| Crystal | Symmetry | Theory | Remark | Result | experiment |
|---|---|---|---|---|---|
| Cu2SiSe3 | Cc | r2SCAN meta-GGA | - | mean electronic permittivity 10.30 | - |
| kesterite SnZnAg2Te4 | - | r2SCAN+rVV10 and r2SCAN | - | mean electronic permittivity 11.21 | - |
| silver bismuth chromium oxide AgBiCr2O8 | I-4 | r2SCAN meta-GGA | - | mean electronic permittivity 6.81 | - |
| strontium magnesium titanium oxide SrMg2Ti2O7 | Imm2 | r2SCAN meta-GGA | - | mean electronic permittivity 4.57 | - |
| Bi2OSF2 | Pmc21 | r2SCAN+rVV10 and r2SCAN | - | mean electronic permittivity 5.89 | - |
| Aurivillius-phase Ta2Bi2BaO9 | I4/mmm | r2SCAN meta-GGA | - | mean electronic permittivity 5.57 | - |
| InAgSeS | I212121 | r2SCAN+rVV10 and r2SCAN | - | mean electronic permittivity 7.38 | - |
| bismuth titanium oxide Bi2Ti4O11 | C2/m | r2SCAN meta-GGA | - | mean electronic permittivity 6.17 | - |
| Cu2SiSeS2 | Imm2 | r2SCAN meta-GGA | - | mean electronic permittivity 8.69 | - |
| yttrium zinc selenide Y2ZnSe4 | Fd-3m | r2SCAN+rVV10 and r2SCAN | - | mean electronic permittivity 6.79 | - |
| yttrium gallium tin oxide Y3Ga5SnO14 | P321 | r2SCAN meta-GGA | - | mean electronic permittivity 3.73 | - |
| mercury zinc sulfide Hg2ZnS3 | Cmc21 | r2SCAN meta-GGA | - | mean electronic permittivity 7.67 | - |
| yttrium copper zinc phosphide YCuZnP2 | P3m1 | r2SCAN meta-GGA | - | mean electronic permittivity 15.59 | - |
| lead zirconium oxide PbZrO3 | I4/mcm | r2SCAN meta-GGA | - | mean electronic permittivity 6.03 | PbZrO3 (Pbam): electronic permittivity 4.8 |
| MoCr2Si6 | C222 | r2SCAN meta-GGA | - | mean electronic permittivity 27.02 | - |
| barium titanium oxide BaTi4O9 | Pmmn | r2SCAN meta-GGA | - | mean electronic permittivity 5.20; mean static permittivity 41.1; mean polar phonon 75 meV; mean phonon 46 meV | static permittivity 37 (at 10 GHz) |
| rhombohedral Bi2Te3 | - | r2SCAN+rVV10 and r2SCAN | - | mean electronic permittivity 24.24 | electronic permittivity 85 (single crystal, in the basal plane, infrared optics) |
| palladium tin sulfide PdSnS | Pca21 | r2SCAN meta-GGA | - | mean electronic permittivity 23.38 | - |
| CdPrSbO | P4/nmm | r2SCAN meta-GGA | - | mean electronic permittivity 10.40; mean static permittivity 25.5; mean polar phonon 31 meV; mean phonon 21 meV | - |
| bismuth gallium tungsten oxide BiGaWO6 | P-31c | r2SCAN meta-GGA | - | mean electronic permittivity 5.92 | - |
| orthorhombic antiperovskite Ca3GeO | Pnma | r2SCAN meta-GGA | - | mean electronic permittivity 12.95 | - |
| tantalum tungsten oxide Ta2W2O11 | C2 | r2SCAN meta-GGA | - | mean electronic permittivity 3.74 | - |
| ordered In0.875Al0.125Sb | F-43m | r2SCAN+rVV10 and r2SCAN | - | mean electronic permittivity 14.40 | - |
| erbium silver sulfide ErAgS2 | I41md | r2SCAN meta-GGA | - | mean electronic permittivity 6.88 | - |
| In2GaAlTe4 | C2 | r2SCAN+rVV10 and r2SCAN | - | mean electronic permittivity 14.93 | - |
| ordered Ge0.125Si0.875 | P-43m | r2SCAN meta-GGA | - | mean electronic permittivity 12.04 | - |
| Ag2SiAs2 | I-42d | r2SCAN meta-GGA | - | mean electronic permittivity 14.00 | - |
| delta-SrSiO3 | - | r2SCAN meta-GGA | - | mean electronic permittivity 2.70; mean static permittivity 8.0; mean polar phonon 52 meV; mean phonon 54 meV | SrSiO3 (C2/c): static permittivity 7 (approximate value) |
| NaLa(SO4)2·H2O | P3121 | r2SCAN meta-GGA | - | mean electronic permittivity 2.55 | - |
| La3Zn3SbSi2O14 | P321 | r2SCAN meta-GGA | - | mean electronic permittivity 3.58 | - |
| tin selenide SnSe | P21/m | r2SCAN meta-GGA | The slope is steeper than 3 meV/K, far beyond any that we have tested, so it's doubtful; By 300 K the gap moves by over half of itself, which is too much for a theory of second order | mean electronic permittivity 17.40; mean static permittivity 52.3; mean polar phonon 21 meV; mean phonon 13 meV | SnSe (Pnma): electronic permittivity 16 (single crystal, along c, 295 K, far-infrared reflectance); SnSe (orthorhombic, distorted NaCl, Pnma): static permittivity 45 |
| barium zinc oxide Ba2ZnO3 | C2/c | r2SCAN meta-GGA | - | mean electronic permittivity 4.00; mean static permittivity 18.7; mean polar phonon 49 meV; mean phonon 28 meV | - |